Simulation summary

Compound & Space group & System & Functional & Remark & Result & experimental value \\
\hline
Mn$_{2}$La$_{2}$O$_{3}$Te$_{2}$ & Immm & - & PBEsol+DMFT & - & highest long-lived on-site d-electron moment in the paramagnetic (PM) phase 4.771 μ_B; largest unscreened (instantaneous) d-shell local moment 4.795 μ_B & - \\
CaGeSe2 & R-3m & - & DFT-r2SCAN & - & density 4.573 g cm⁻³; nearest-neighbor distance averaged over all atoms 2.888 Å; average distance d$_{avg}$ from Se to the 6 nearest atoms 2.908 Å & - \\
C$_{3}$Ge$_{2}$Si & P3m1 & - & PET-OMat-S (machine-learned potential) & - & Tr(κ$_{L}$)/3 at room temperature 155.7 W/m·K; lattice thermal conductivity perpendicular to the c axis at room temperature 176.8 W/m·K; c-axis lattice thermal conductivity at room temperature 113.4 W/m·K; isotopically pure lattice thermal conductivity κ$_{pure}$ at room temperature, averaged over x, y and z 271.7 W/m·K & - \\
SrRh2GeAs & Fmm2 & - & revTPSS & - & mean density of states in a window of roughly ±0.4 eV centred on E$_{F}$ 0.562 states/eV per atom & - \\
BiCdLiF$_{6}$ & P3 & - & SevenNet-0 (machine-learned potential) & - & minimum optical phonon frequency ω$_{min}$ at the Γ point (imaginary modes negative) 56.27 cm-1 & - \\
ordered Cd$_{0.5}$Mg$_{0.5}$S$_{0.75}$Se$_{0.25}$ & Pmm2 & external pressure of 1 GPa & optPBE-vdW & - & computed direct gap E$_{g}$,dir 1.743 eV & - \\
BeCd3STe3 & P3m1 & - & GLLB-SC & - & electron band mass 0.14 m0 & - \\
CuRh$_{2}$Zr & P4/mmm & - & rev-vdW-DF2 & - & minimum optical phonon frequency ω$_{min}$ at the Γ point (imaginary modes negative) 137.8 cm-1 & - \\
Zn$_{5}$MgTe$_{6}$ & P3m1 & - & r2SCAN+D3(BJ) & doubtful: it includes the strain energy of another functional's geometry & ΔH$_{f}$ -0.60 eV atom⁻¹ & - \\
GaLuZnSe$_{2}$STe & P1 & - & HISS & without LO-TO splitting & highest-frequency Γ mode without LO–TO splitting 341 cm-1 & - \\
MgRb$_{2}$O$_{2}$ & Ibam & - & DFT-HSE06 & without LO-TO splitting & highest-frequency Γ mode without LO–TO splitting 539 cm-1 & - \\
SnPt$_{2}$Sr$_{2}$ & Immm & - & OFR2 & doubtful: it includes the strain energy of another functional's geometry & ΔH$_{f}$ -0.86 eV atom⁻¹ & - \\
Ni$_{5}$V & P$\bar{1}$ & - & LDA (VWN) & - & mean density of states in a window of roughly ±0.4 eV centred on E$_{F}$ 1.124 states/eV per atom & - \\
Ge3Te & P4/mmm & - & DFT-PBEsol & - & cell volume per atom 22.3 Å³/atom & - \\
AlB$_{4}$N$_{5}$ & I$\bar{4}$m2 & -1.5% (001) biaxial strain & DFT-PBEsol & - & strain-induced change in total energy 6.973 meV per atom; ⟨σ$_{∥}$⟩ (tension positive) -11.43 GPa & - \\
CO$_{2}$ (carbon dioxide) & R$\bar{3}$c & external pressure of 1 GPa & r2SCAN+rVV10 & - & cell volume per atom 12.5 Å³/atom & CO2 (Pa-3) at ambient pressure: volume 14.82 Å³/atom (150 K, diffraction) \\